First-principles data

We ran PET-OMat-S (machine-learned potential) on Zn3InAlO6 (R3m) (+0.5% biaxial strain in the (0001) plane) and found that its energy relative to the unstrained cell is 0.472 meV/atom and its mean in-plane stress, positive in tension is 1.219 GPa.
We ran r²SCAN on rocksalt HgS (Fm-3m, cubic) and found that its volume is 21 Å³/atom. In the lab, HgS (F-43m) shows a volume of 25.05 Å³/atom (diffraction).
We ran PBEsol on bcc Ca and found that its density is 1.647 g/cm³, its mean distance to the nearest neighbour is 3.744 Å, its lattice constant a is 4.323 Å and its shortest distance from Ca to another atom is 3.744 Å. When it is measured, the density is 1.483 g/cm³ (bcc, 773 K, X-ray) and a = 4.48 Å (β, bcc, high-temperature phase).
When SiGe (P6_3/mmc, hexagonal) is calculated with LDA, the lowest optical phonon at the zone centre (negative if imaginary) is 143.8 cm⁻¹.
We ran PBE on BaSr2Ti3O9 (P4/mmm) and found that its density is 5.300 g/cm³, its mean distance to the nearest neighbour is 2.139 Å, its lattice constant a is 3.973 Å, its lattice constant c is 11.92 Å and its mean distance from the Ti site to its 6 nearest neighbours is 1.986 Å.
We ran PBEsol on AlScLa2O6 (R-3, rhombohedral) and found that its formation energy is -3.5 eV/atom.
We ran rev-vdW-DF2 on orthorhombic GeS (-1% [001] uniaxial strain) and found that its volume is 21 Å³/atom. When unstrained GeS (Pnma) is measured, the volume is 20.48 Å³/atom (diffraction).
When TaVO5 (Pm) (at 9 GPa) is calculated with r2SCAN0, the theoretical smallest direct gap is 3.680 eV.
When alpha-ThSi2-type LaSi2 (I4_1/amd, tetragonal) (+2.25% [110]/[001] shear strain) is calculated with r²SCAN, the mean distance to the nearest neighbour is 2.597 Å, the shortest distance from Si to its first shell of neighbours is 2.333 Å and the longest distance from Si to its first shell of neighbours is 2.455 Å.
When a two-dimensional (2D) nanosheet of MoWTe4 is calculated with PBEsol, the formation energy is -0.2 eV/atom.
We ran MACE-MPA-0 (machine-learned potential) on MnZnAl4Te8 (C2) (+0.5% biaxial strain in the (001) plane) and found that its energy relative to the unstrained cell is 0.272 meV/atom and its mean in-plane stress, positive in tension is 0.271 GPa.
We ran HSE06 on a two-dimensional (2D) nanosheet of GeSb2STe3 (uniaxial strain of +1.6% parallel to the shortest primitive vector, no Poisson relaxation) and found that its theoretical band gap is 0.4 eV.
When SnSi5C6 (Cm, monoclinic) (+1.5% [001] uniaxial strain) is calculated with HSE06@PBE, the theoretical band gap is 2.7 eV.
When V2O5 (I4/mmm) is calculated with PBE, the density of states within about 0.2 eV of the Fermi level is 0.292 states/eV per atom.
We ran AM05+U on BiTiLa2O6 (P4/mmm, tetragonal) and found that its density of states within about 0.2 eV of the Fermi level is 0.727 states/eV per atom, its spin polarisation near the Fermi level is 70.05 % and its largest spin moment on one atom is 0.220 μB.
When FeNaAs2O7 (C2, monoclinic) is calculated with r²SCAN, the net magnetic moment is 0.0 μB/atom.
We ran PBEsol on InPS4 (I-4, tetragonal) (+0.75% isotropic strain within the (100) plane) and found that its volume is 24 Å³/atom. In the lab, unstrained InPS4 (I-4) shows a volume of 23.87 Å³/atom (diffraction).
When Ga5InN6 (R3, rhombohedral) is calculated with PBE, the lattice constant a is 5.682 Å, the lattice constant c is 15.99 Å, the density is 6.100 g/cm³ and the mean distance to the nearest neighbour is 1.984 Å.
When SnSrO3 (Imma, orthorhombic) is calculated with r²SCAN, the density is 6.334 g/cm³, the mean distance to the nearest neighbour is 2.149 Å, the lattice constant a is 5.727 Å, the lattice constant b is 8.065 Å, the lattice constant c is 5.774 Å and the shortest distance from Sn to another atom is 2.059 Å. In experiments on SnSrO3 (orthorhombic, Pnma), the density is 6.56 g/cm³ (powder, X-ray density).
When ZrHfO4 (Pc, monoclinic) is calculated with r²SCAN, the mean electron effective mass is 1.46 m_e.
We ran SevenNet-0 (machine-learned potential) on SnZrSr2O6 (C2/m, monoclinic) (+1.5% biaxial (001) strain at constant perpendicular cell length) and found that its energy relative to the unstrained cell is 6.343 meV/atom and its mean in-plane stress, positive in tension is 4.690 GPa.
We ran LDA on hexagonal ZnTe (P6_3mc, hexagonal) and found that its elastic constant C33 is 95.20 GPa and its elastic constant C44 is 17.11 GPa.
When In2MoKF6 (Fm-3m, cubic) is calculated with PBE, the theoretical band gap is 0.3 eV.
We ran LDA on a two-dimensional (2D) nanosheet of MoSnTe4 and found that its density of states within about 0.2 eV of the Fermi level is 0.567 states/eV per atom.
We ran PBEsol+D3 on ZnSnO3 (R32) (+2% biaxial strain in the (0001) plane, other dimensions held) and found that its energy relative to the unstrained cell is 12.00 meV/atom and its mean in-plane stress, positive in tension is 8.074 GPa.
When NbP (P-6m2) is calculated with PBEsol, the density of states within about 0.2 eV of the Fermi level is 0.250 states/eV per atom, the mean Fermi velocity is 3.210 10⁵ m/s and the energy relative to the I41md structure is 10.02 meV/atom.
We ran MACE-MPA-0 (machine-learned potential) on Al5P3As2 (R3m, rhombohedral) and found that its elastic constant C44 is 35.42 GPa.
When a sheet of In2Te3 (+1.5% biaxial strain in its plane) is calculated with LDA, the mean distance to the nearest neighbour is 2.898 Å, the height between the outermost atoms is 6.850 Å, the shortest distance from Te to its first shell of neighbours is 2.845 Å and the longest distance from Te to its first shell of neighbours is 3.109 Å.
When Mo2Nb2GeSi7 (P4mm, tetragonal) is calculated with PBE, the formation energy is -0.4 eV/atom.
We ran optB88-vdW on ZrHfN2 (P4/mmm, tetragonal) and found that its lowest optical phonon at the zone centre (negative if imaginary) is 170.8 cm⁻¹.
When AuK5PSb (P6_3mc, hexagonal) (at the lattice parameters of K5AuPAs) is calculated with HSE06@PBE, the theoretical smallest direct gap is 1.696 eV.
We ran PET-MAD-S 1.6 (machine-learned potential) on Pt2SSe3 (P2/m, monoclinic) (remark: doubtful: it includes the strain energy of another functional's geometry) and found that its formation energy is -0.4 eV/atom.